Ti$_{6}$W$_{3}$NiPd$_{2}$ (Immm) | DFT (PBEsol) | formation energy: -0.27 eV/atom
Al$_{2}$In (Pmmn) | DFT-LDA | formation energy: 0.13 eV/atom
CuAlCl$_{4}$ (I-4) | DFT-LDA | formation energy: -1.38 eV/atom
Co2FeSi (Fm-3m) | r2SCAN meta-GGA | formation energy: -0.43 eV/atom [lab value: formation enthalpy = -154 kJ/mol, or -0.398 eV/atom (powder, 298 K, high-temperature direct synthesis calorimetry)]